A Pd substitutional on Co (Pd(Co)) (4-fold site) in Co5B2P (space group Fmmm) (on 1 of 20 sublattice sites) was studied in r²SCAN, where its substitution energy E_sub equals 1.15 eV.

A (1 0 0)-oriented surface of ordered Hf0.5Zr0.5AsS (space group Imm2) (d_slab = 5.3 Å) was studied in HSE06 (remark: doubtful), where its average DOS within approximately ±0.2 eV of the Fermi level equals 0.320 states/eV per atom.

CaPd2Sb (space group Pnma) was studied in rVV10, where its average DOS within approximately ±0.4 eV of the Fermi level equals 0.335 states/eV per atom.

Within PBEsol, a Sc substitutional on Hf (Sc(Hf)) in HfPd2Ag (space group P4/mmm) (on 1 of 8 sublattice sites) is found to have an average DOS within approximately ±0.4 eV of the Fermi level of 0.333 states/eV per atom.

Neutral Li at an interstitial site (Li(i)) in CrPSe4 (space group P-1) (periodic cell with 36 atoms) was studied in HISS, where its theoretical energy gap between occupied and unoccupied states equals 0.906 eV, its net magnetic moment of the simulation cell (spin only) equals 19 μB and its highest spin magnetic moment among all atomic sites equals 3.645 μB.

Within WC, a (1 1 0)-oriented surface of Pt3AuZn4 (space group P4/mmm) (d_slab = 10.1 Å) is found to have a vacuum work function of 4.40 eV.

Rh2Ir5Pt (space group C222) was studied in PBEsol, where its speed of sound (longitudinal, polycrystalline) equals 5.593 km/s, its transverse sound velocity vt of the polycrystalline aggregate equals 3.210 km/s and its Debye temperature (elastic) equals 440.4 K.

Within rMS-RPBEl, a (1 1 0)-oriented surface of Fe8Si (space group I4/mmm) (d_slab = 10.3 Å) (remark: doubtful: it includes the strain energy of another functional's geometry) is found to have an E_surf of 1.64 J/m².

A (1 1 0)-oriented surface of ordered Ta0.2Nb0.8Mo (space group P4/mmm) (d_slab = 9.0 Å) was studied in HSE06 (remark: doubtful: it includes the strain energy of another functional's geometry), where its E_surf equals 2.87 J/m².

The (10-10) surface of Fr3OI (space group P63/mmc) (7.0 Å film) was studied in HSE06, where its IP equals 3.90 eV.

Within PBEsol, a (11-20)-oriented surface of SrNiCuSi (space group P-6m2) (d_slab = 4.0 Å) is found to have a theoretical electronic band gap of 0.00 eV.

Within HSE06, CsAgBr2 (space group P4/nmm) is found to have a theoretical lowest direct band-gap energy E_dir of 3.541 eV.

Within r²SCAN, a (0 0 1)-oriented surface of Au3Cu2 (space group C2/m) (d_slab = 4.5 Å) (remark: doubtful: the k-mesh, or the interpolation on it, may be too coarse) is found to have an average DOS within approximately ±0.2 eV of the Fermi level of 0.256 states/eV per atom.

Within PET-OMat-S (machine-learned potential), Co2Pt3Ni (space group P-3m1) is found to have a ΔHf of -0.07 eV/atom.

La2Sb (space group P4/nmm) was studied in HSE06 (remark: doubtful: it includes the strain energy of another functional's geometry), where its ΔHf equals -1.04 eV/atom. As measured, La2Sb (I4/mmm) has a formation enthalpy of -293.8 kJ/mol (300 K, direct-reaction isoperibol calorimetry).

Within r²SCAN, a (1 1 0)-oriented surface of VGeO4 (space group I41md) (d_slab = 8.9 Å) is found to have a highest spin magnetic moment among all atomic sites of 1.236 μB.